Ti$_3$TaSi$_3$Ge (Pm)
functional: GGA-PBE
average volume per atom: 15 A^3/atom

sodium platinum carbide Na$_2$PtC$_2$ (P$\bar{3}$m1)
functional: DFT-LDA
average volume per atom: 17 A^3/atom

InBN2 (P3m1)
functional: PET-MAD-S 1.6 (machine-learned potential)
average volume per atom: 11 A^3/atom

SnGeSSe (Pm)
functional: rev-vdW-DF2
average volume per atom: 24 A^3/atom

lanthanum manganese aluminum carbide La$_3$Mn$_3$Al$_2$C$_2$ (P$\bar{4}$m2), P = 8 GPa
functional: MACE-MPA-0 (machine-learned potential)
average volume per atom: 18 A^3/atom

ordered TiNb$_{0.5}$Ta$_{0.5}$Si$_2$ (Pmmm)
functional: GGA-PBE
average volume per atom: 15 A^3/atom

ordered PtS$_{0.75}$Se$_{1.25}$ (P3m1), -1.2% biaxial strain parallel to (0001)
functional: rev-vdW-DF2
average volume per atom: 20 A^3/atom

Ge$_2$Si (Fm$\bar{3}$m)
functional: DFT-LDA
average volume per atom: 19 A^3/atom

TiGeSi (Fdd2), at 3 GPa
functional: GGA-PBE
average volume per atom: 15 A^3/atom

gold bismuth scandium oxide Au$_2$BiScO$_4$ (P$\bar{3}$m1)
functional: SevenNet-l3i5 (machine-learned potential)
average volume per atom: 16 A^3/atom

In$_2$AlBZrO$_6$ (R3m)
functional: GGA-PBE
average volume per atom: 15 A^3/atom

MoFeAl6 (C2/m), +1.2% biaxial strain in the (100) plane
functional: MACE-MPA-0 (machine-learned potential)
average volume per atom: 14 A^3/atom

GeSi$_2$O$_6$ (C222)
functional: DFT-LDA
average volume per atom: 14 A^3/atom

titanium ruthenium aluminum oxide Ti$_2$RuAlO$_6$ (C2/m), P = 12 GPa
functional: GGA-PBEsol
average volume per atom: 10 A^3/atom

cuprite (Cu$_2$O), P = 6 GPa
functional: PBEsol+D3(BJ)
average volume per atom: 12 A^3/atom
experiment: Cu2O (Pn-3m) at ambient pressure: volume 12.97 Å³/atom (diffraction)

potassium lithium selenide K$_5$LiSe$_3$ (P$\bar{6}$2m), P = 3 GPa
functional: PET-MAD-S 1.6 (machine-learned potential)
average volume per atom: 29 A^3/atom

lithium tantalum oxide LiTaO$_3$ (R$\bar{3}$c), P = 8 GPa
functional: GGA-PBE
average volume per atom: 10 A^3/atom
experiment: LiTaO3 (R3c) at ambient pressure: volume 10.57 Å³/atom (293 K, diffraction)

cadmium zinc sulfide CdZn$_2$S$_3$ (P3m1), +1.5% [11$\bar{2}$0] uniaxial strain
functional: GGA-PBE
average volume per atom: 22 A^3/atom

ordered WS$_{0.25}$Se$_{1.75}$ (Pm), +1% biaxial strain parallel to (001)
functional: GFN1-xTB (tight binding)
average volume per atom: 19 A^3/atom

Co2PtPdSi2 (P-4m2), +4.5% uniaxial strain along [001]
functional: PET-OMAD-S (machine-learned potential)
average volume per atom: 14 A^3/atom

WC-type NbN (P$\bar{6}$m2), -1.6% biaxial strain parallel to (10$\bar{1}$0)
functional: GGA-PBE
average volume per atom: 11 A^3/atom
experiment: unstrained NbN (P-6m2): volume 10.44 Å³/atom (diffraction)

ordered Hf$_{0.25}$Ti$_{0.75}$O$_2$ (P2)
functional: GFN1-xTB (tight binding)
average volume per atom: 10 A^3/atom

intermetallic PdNi (P$\bar{3}$m1)
functional: MEAM (force field)
average volume per atom: 13 A^3/atom

indium bromide InBr (Pm$\bar{3}$m)
functional: optB88-vdW
average volume per atom: 32 A^3/atom
experiment: InBr (Cmcm): volume 32.67 Å³/atom (diffraction)